At the DFT (r2SCAN) level, KSm63 (Fm-3m) shows a ρ of 7.22 g cm⁻³ and a DOS at the Fermi level of 1.25 per eV per atom.

At the DFT-PBEsol level, the (0 0 1) facet of PdPtCdSn intermetallic (#63) shows an electron work function of 4.53 eV.

According to hybrid DFT (HSE06), Ba2BiGaO6 (Fm-3m) has a theoretical Eg^dir of 0.31 eV and a theoretical band gap including spin-orbit coupling of 0.35 eV.

According to hybrid DFT (HSE06), La8Ga15AsO36 (#8) has a magnetic moment of 0.00 μ_B/atom.

According to r²SCAN+rVV10, Tl3AsSe3 (R3m) has a ΔEf of -0.29 eV/atom.

According to DFT (r2SCAN), the (10-10) facet of La5Co12Al54 intermetallic (#191) (no spin) has a surface energy of 1.47 J/m^2.

According to G0W0 from r²SCAN, BaSrBe4N4 (barium strontium beryllium nitride) (#140) has a one-shot GW band gap of 2.64 eV.

At the DFT (r2SCAN) level, Sc2Pt11Bi4 (Amm2) shows a mean surface energy of the equilibrium morphology of 0.63 J/m^2, a fraction of the Wulff shape covered by the predominant {hkl} family of 66 %, a Wulff shape flatness of 4.27, an elongation of the Wulff shape of 1.02, a sphericity of the equilibrium crystal shape of 0.67 and a formation energy of a 5 nm nanoparticle of -0.486 eV/atom.

According to DFT (r2SCAN), Ba3MgSi2O8 (P-3m1) has a cell volume per atom of 14.2 A^3/atom.

According to an estimate of Ce³⁺'s light (PBEsol ΔSCF and a learned potential's force constants), vaterite calcium carbonate (#15) has a Ce(III) luminescence Stokes shift (est.) of 0.22 eV and a predicted full width at half maximum of each of the two Ce³⁺ emission sub-bands at room temperature of 193 meV.

At the DFT (r2SCAN) level, Cd3BeO4 (cadmium beryllium oxide) (#198) (no spin) shows a cell volume per atom of 11.9 A^3/atom.

At the DFT (r2SCAN) level, Sc2Hf3B2C4 (#194) (species: O2) shows an energy released on O2 uptake of 12.13 eV per molecule and a first-step gravimetric O2 capacity of 1.3 %.

At the DFT (r2SCAN) level, Y2Os3Si5 (P4/mnc) shows a magnetic moment of 0.00 μ_B/atom.

At the r²SCAN+rVV10 level, the (10-12) surface of W5N6 (P63/mcm) shows a surface energy of 3.17 J/m^2.

According to DFT (r2SCAN), a (0 2 1)-oriented GeSBrCl surface (#33) has a surface energy of 0.03 J/m^2.

At the DFT (r2SCAN) level, a (1 1 0)-oriented Heusler Co2FeGe surface shows an electron work function of 4.74 eV.

According to r²SCAN+rVV10, SrMgSbCl (#129) has a magnetic moment of 0.00 μ_B/atom.

According to DFT (r2SCAN), Mg2CdS3 (magnesium cadmium sulfide) (#12) has a magnetic moment of 0.00 μ_B/atom.

According to DFT (r2SCAN), Pd2Be intermetallic (#139) has a cell volume per atom of 12.4 A^3/atom.

At the r²SCAN+rVV10 level, the (10-13) surface of La4Ir9Si2 (P-3m1) shows a surface energy of 1.96 J/m^2.

At the DFT (r2SCAN) level, the (10-17) facet of Ni15OsIr2Zn2 intermetallic (#166) shows a surface energy of 2.38 J/m^2.

According to DD-r²SCANH with spin-orbit coupling, orthorhombic perovskite YGaO3 has a smallest vertical gap relative to the band gap Eg, both from DD-r2SCANH of 0.00 eV.

At the DFT (r2SCAN) level, ZrTa2Ga2C2 (zirconium tantalum gallium carbide) (#194) shows a K0 of 173 GPa.

According to DFT (r2SCAN), Ba2PtAu2 intermetallic (#63) has a cell volume per atom of 29.1 A^3/atom.